First-principles data

Task: estimate the r2SCAN+rVV10 result for CsSbS6 (space group No. 14).
Answer: bulk elastic modulus 15 GPa

Task: estimate the r2SCAN+rVV10 result for Cs2PrBiS4 (space group P2/m).
Answer: b-axis electron effective mass 0.20 m_0, electron effective mass along a direction 15° from [101] 0.70 m_0 and electron effective mass along a direction 6° from [10−1] 1.7 m_0

Task: estimate the r2SCAN+rVV10 result for RbH2TeCl8 (space group No. 2).
Answer: magnitude of e²qQ/h at the H site 0.154 MHz, highest ν_NQR(H) 0.116 MHz, EFG V_zz (Te) 1.97 ×10²¹ V/m² and EFG asymmetry parameter η at the Te site 0.59

Task: estimate the DFT (r2SCAN) result for MgCo2Ga3 (space group No. 63).
Answer: plasma energy 3.41 eV, rms Fermi velocity ⟨v_F²⟩^(1/2) 3.61 ×10⁵ m/s, bulk resistivity × electron mean free path 17.3 ×10⁻¹⁶ Ω m², lowest plasma frequency ω_p 3.32 eV, maximum plasma energy ħω_p 3.53 eV and figure of merit ρλ along the optimal transport axis 16.4 ×10⁻¹⁶ Ω m²

Q: What does hybrid DFT (HSE06) give for Pt3Te2 (space group No. 15)?
A: The theoretical SOC-corrected band gap is 0.00 eV.

Q: What does r2SCAN + SOC give for Sr2Mg2Sb3 (space group No. 12)?
A: The hole-band spin splitting is 0.00 meV, the spin-splitting parameter α of the valence band is 0.00 eV Å, the conduction band spin-splitting energy is 0.00 meV and the spin-splitting parameter α of the conduction band is 0.00 eV Å.

Task: estimate the r2SCAN+U result for Ba2VO4 (space group No. 62).
Answer: electron effective mass m* 4.00 m_0

Q: What does DFT (r2SCAN) give for Sr3Cu2Ge4 (space group C2/m)?
A: The elastic stiffness C11 is 95.8 GPa, the elastic stiffness C12 is 32.0 GPa, the elastic stiffness C13 is 36.8 GPa, the elastic stiffness C22 is 122 GPa, the elastic stiffness C23 is 36.5 GPa and the elastic stiffness C33 is 106 GPa.

Task: estimate the r2SCAN shifted to the HSE06 gap result for Ba2Ti7O16 (space group R-3).
Answer: ordinary-ray index of refraction at a wavelength of 589 nm 2.44 and index of refraction for c-polarized light (589 nm) 2.57

Q: What does DFT (r2SCAN) give for ZrIr6Si4 (space group No. 187)?
A: The G is 106 GPa, the elastic modulus (E) is 282 GPa, the Poisson coefficient is 0.33, the ρ is 14.2 g/cm^3, the bulk modulus is 274 GPa and the Ranganathan–Ostoja-Starzewski anisotropy index is 0.05.

Task: estimate the r2SCAN+rVV10 result for C12H30N2O7 (space group No. 146).
Answer: mean Bader basin volume V_Bader of C 7.3 Å3, mean Bader basin volume V_Bader of H 5.4 Å3, mean Bader basin volume V_Bader of O 15.5 Å3 and mean Bader basin volume V_Bader of N 8.3 Å3

Task: estimate the DFT (r2SCAN) result for CaAsO3 (space group No. 63).
Answer: real part of the relative permittivity at 633 nm -0.37 and ε_2 at 633 nm 0.20

Q: What does DFT (r2SCAN) give for BaNbS3 (space group No. 194)?
A: The absorptive part of the interband relative permittivity at 0.5 eV is 15, the absorptive part of the interband relative permittivity at 0.75 eV is 5.2, the absorptive part of the interband relative permittivity at 1 eV is 2.5, the absorptive part of the interband relative permittivity at 1.25 eV is 1.9, the absorptive part of the interband relative permittivity at 1.5 eV is 1.4 and the absorptive part of the interband relative permittivity at 2 eV is 6.3.

Task: estimate the GW (G0W0@r2SCAN) result for Zn2TeSe (space group No. 156).
Answer: theoretical E_g (direct) 1.85 eV, renormalisation factor Z at the valence-band maximum 0.79, quasiparticle residue at the bottom of the conduction band 0.80, theoretical SOC-corrected band gap 1.59 eV and theoretical minimum direct band gap with spin-orbit coupling 1.59 eV
Measurements on ZnSe0.5Te0.5 (alloy, F-43m) find a band gap of 2.3 eV and a band gap of 2.12 eV.

Task: estimate the DFT (r2SCAN) result for LaRu2Al2B (space group No. 123).
Answer: V/N 16.8 A^3/atom
When LaRu2Al2B (P4/mmm) is measured, the volume is 16.73 Å³/atom (295 K, diffraction).

Task: estimate the DFT (r2SCAN) result for AgAu12In6 (space group No. 2).
Answer: EFG V_zz (Ag) 2.95 ×10²¹ V/m² and EFG asymmetry parameter η at the Ag site 0.05